Simulation summary

Crystal, Symmetry, System, Functional, Remark, Result, experiment
FeSi (iron monosilicide), -, "(110)-oriented slab, thickness ≈ 14 Å", PBEsol+SOC, -, D(E) averaged from about 0.2 eV below to about 0.2 eV above EF 0.398 states/eV per atom, -
LaPtAs, P6_3/mmc, "neutral La vacancy (V_La), 24-atom supercell", PBEsol, -, D(E) averaged from about 0.4 eV below to about 0.4 eV above EF 0.459 states/eV per atom, -
TiVGe, P4/nmm, "(0 0 1)-oriented surface, 14.0 Å thick film", r2SCAN+D3(BJ), -, total magnetic moment per atom 0.24 μ_B/atom, -
Hf4ZrSSe9, P3m1, "neutral antisite Zr on the Hf sublattice (Zr_Hf) (site 4 of 4), 45-atom supercell", DD-RSH-CAM, -, computed largest eigenvalue gap in the neighborhood of the Fermi level 1.108 eV; computed ε(lowest unoccupied) − ε(highest occupied) 1.108 eV, -
Cu5Si (pentacopper silicide), P-62m, "(10-10)-oriented surface, 11.4 Å thick film", PBEsol, -, γ_surf 1.77 J m-2, -
Ba3Ga2, C2/c, -, r²SCAN, -, length of lattice vector a 9.012 Å; lattice constant b 9.179 Å; unit-cell parameter c 9.420 Å; density 4.956 g/cm³; avg. NN distance rNN 3.099 Å; β angle of the conventional unit cell 108.5 °, -
CdSnZn2Te4, I-4, "Sb on the Cd site (Sb_Cd), substitution level 1/4", r2SCAN+rVV10, doubtful: it includes the strain energy of another functional's geometry, ΔE_sub 2.19 eV, -
TaNbSi2P2, P4mm, -, r²SCAN, -, length of lattice vector a 3.426 Å; unit-cell parameter c 7.734 Å, -
ordered In0.5Ga0.5F3, P-31c, "neutral F vacancy (V_F), 48-atom supercell", BEEF-vdW, -, computed largest eigenvalue gap in the neighborhood of the Fermi level 3.913 eV; computed ε(lowest unoccupied) − ε(highest occupied) 0.000 eV, -
AlB2-type vanadium diboride, -, -, r²SCAN, -, length of lattice vector a 2.988 Å; unit-cell parameter c 3.016 Å; density 5.168 g/cm³; avg. NN distance rNN 1.914 Å; mean interatomic distance between vanadium and its 12 nearest neighbouring atoms 2.291 Å, "a = 3, c = 3.06 Å (C32), density = 5.1 g/cm³ (hexagonal, theoretical density)"
Hf4ZrS10, P-3m1, "Ta substituting for Hf (site 2 of 2), 1 in 12", rVV10, -, ΔE_sub 2.13 eV, -
PdAuSn, I4mm, "(1 1 0)-oriented surface, 12.5 Å thick film", r²SCAN, -, γ_surf 0.53 J m-2, -
Mg2Cu3P, P6_3/mmc, "As on the P site (As_P), substitution level 1/6", HISS, -, D(E) averaged from about 0.4 eV below to about 0.4 eV above EF 0.151 states/eV per atom, -
MnN (manganese mononitride), I4/mmm, -, PBEsol, -, length of lattice vector a 2.902 Å; unit-cell parameter c 4.039 Å, "a = 2.994, c = 4.175 Å (synchrotron powder X-ray diffraction)"
NiCu3, Pmmn, "(0 0 1)-oriented surface, 8.6 Å thick film", HSE06, doubtful: it includes the strain energy of another functional's geometry, γ_surf 1.46 J m-2, -
Co2Pd3Ni2, R3m, "(11-20)-oriented surface, 6.5 Å thick film", SOGGA, -, D(E) averaged from about 0.2 eV below to about 0.2 eV above EF 1.282 states/eV per atom; spin polarisation in the vicinity of the Fermi level -70.37 %; max. atomic spin moment ms 2.060 μ_B, -
ZnNbF6, P312, "neutral interstitial H atom (H_i), 24-atom supercell", r2SCAN+D3(BJ), -, D(E) averaged from about 0.4 eV below to about 0.4 eV above EF 0.745 states/eV per atom, -
YScInN3, Pmmn, -, HSE06, -, volume 12.8 Å^3/atom, -
Mg2Sn5, P4/mbm, "Pb on the Sn site (Pb_Sn) (site 1 of 2), 10% Pb substitution", HSE06, doubtful, D(E) averaged from about 0.4 eV below to about 0.4 eV above EF 0.395 states/eV per atom, -
Pd3Se, Cmcm, -, TM, -, D(E) averaged from about 0.2 eV below to about 0.2 eV above EF 0.395 states/eV per atom, -
Pd2Se3, Cmcm, "2D slab, 3-layer stack", HSEsol, -, computed Eg 1.15 eV, -
NiAs-type magnesium telluride, -, "(11-20)-oriented surface, 10.5 Å thick film", LDA, -, EA 4.51 eV, -
ordered Sn0.375Ge0.625, Cm, -, vdW-DF3-opt2, -, D(E) averaged from about 0.4 eV below to about 0.4 eV above EF 0.102 states/eV per atom, -
HfZr2N, Immm, "(0 1 0)-oriented surface, 6.6 Å thick film", LDA, -, D(E) averaged from about 0.2 eV below to about 0.2 eV above EF 0.711 states/eV per atom, -
VCo7, P-6m2, "neutral antisite vanadium on the Co sublattice (site 2 of 3), 24-atom supercell", r²SCAN, doubtful, average outward displacement of the defect's nearest neighbors 0.029 Å; maximum host-atom displacement 0.083 Å, -
CuCd2InS4, I-42m, -, r²SCAN, -, elastic tensor component C44 30.67 GPa; Poisson's ratio νH in the Hill approximation 0.357; polycrystalline longitudinal sound velocity 4.467 km s⁻¹; transverse acoustic velocity vT in polycrystalline form 2.107 km s⁻¹; θD from the mean sound velocity 247.4 K, -
K2NiO2, I4/mmm, -, PBEsol, -, ΔHf -1.15 eV/atom, -
BaCuAs, I4_1md, "(1 0 0)-oriented surface, 8.8 Å thick film", optPBE-vdW, -, electron work function 3.02 eV, -
Cs2AgCuBr6, I4/mmm, "(1 0 0)-oriented surface, 14.8 Å thick film", HISS+SOC, -, EA 5.86 eV, -
Au4Si, C2221, "(001) surface, 7.8 Å film", HSE12s, doubtful, electron work function 4.89 eV, -
Pt5Pd7, Cm, "neutral Pt vacancy (V_Pt) (site 2 of 5), 36-atom supercell", r²SCAN, -, D(E) averaged from about 0.4 eV below to about 0.4 eV above EF 1.517 states/eV per atom, -
Mg3HfIn4, C2/m, "Zn on the In site (Zn_In), substitution level 1/16", vdW-DF-cx, doubtful: it includes the strain energy of another functional's geometry, ΔE_sub -0.06 eV, -